Calculated properties

crystal  space group  method  remark  result  measured
potassium iron oxide (KFeO2)  P4_12_12, #92  r2SCAN+U  -  crystallographic density D_x 3.26 g/cm^3  -
PaPo2  P4/nmm, #129  r2SCAN+rVV10  the magnetic order is undecided  maximum local magnetic moment 1.55 μ_B; saturation magnetization 0.20 T; magnitude of the spin polarisation P at the Fermi energy 79 %; E(lowest non-FM order) − E(FM) 0.9 meV per magnetic atom  -
VWNi6 intermetallic  P4/mmm, #123  DFT (r2SCAN)  -  compression modulus 248 GPa  -
LiGe2N3  Cmc2_1, #36  DD-r2SCANH with spin-orbit coupling  -  lowest direct band-to-band transition energy minus band gap in DD-r2SCANH 0.00 eV  -
rubidium nickel phosphide (Rb2NiP2)  I4/mmm, #139  DFT (r2SCAN)  -  volume 34.4 Å³/atom  -
kesterite Cu2ZnSnS4  -  hybrid DFT (HSE06)  -  calculated E_g (direct) 1.31 eV  -
lithium uranium oxide (Li4UO5)  I4/m, #87  DFT (r2SCAN)  -  net magnetic moment μ 0.00 μ_B/atom  -
CePtSn intermetallic  Cmc2_1, #36  DFT (r2SCAN)  -  volume 23.9 Å³/atom  CePtSn (Pna21): volume 23.07 Å³/atom (diffraction)
CaTiSiO5  C2/c  r2SCAN+U  -  formation energy -3.37 eV atom⁻¹  CaTiSiO5 (sphene): formation enthalpy -619 kcal/mol
Hg2TaAsO6  P312  DFT (r2SCAN)  -  volume 17.1 Å³/atom  -
TiGe2O6  Pnnm  G0W0 with the Bethe-Salpeter equation (from r2SCAN)  -  calculated optical bandgap at the G0W0/BSE level 3.19 eV; lowest direct excitonic transition energy from G₀W₀ and the Bethe–Salpeter equation 3.19 eV; calculated exciton binding energy E_b accounted for in the optical band gap 0.33 eV  -
potassium mercury cadmium antimonide (K3HgCd2Sb3)  P-62m, #189  HSEsol  -  calculated E_g (direct) 0.45 eV; crystallographic density D_x 4.87 g/cm^3; energy above the lowest-energy combination of other phases 37 meV/atom  -
MnVO4  C2/c  DFT-PBE  -  net magnetic moment μ 0.00 μ_B/atom  -
cesium copper iodide (CsCu2I3)  Cmcm, #63  DFT (r2SCAN)  -  crystallographic density D_x 4.84 g/cm^3; energy above the lowest-energy combination of other phases 9 meV/atom; E_coh 2.78 eV atom⁻¹  density 5.01 g/cm³ (single crystal)
samarium palladium phosphide (SmPd2P2)  I4/mmm, #139  DFT (r2SCAN)  4f moments left out  net magnetic moment μ 0.00 μ_B/atom  -
RbCu2VS4  Ama2  DFT (r2SCAN)  -  crystallographic density D_x 3.54 g/cm^3; energy above the lowest-energy combination of other phases -19 meV/atom; E_coh 4.11 eV atom⁻¹  -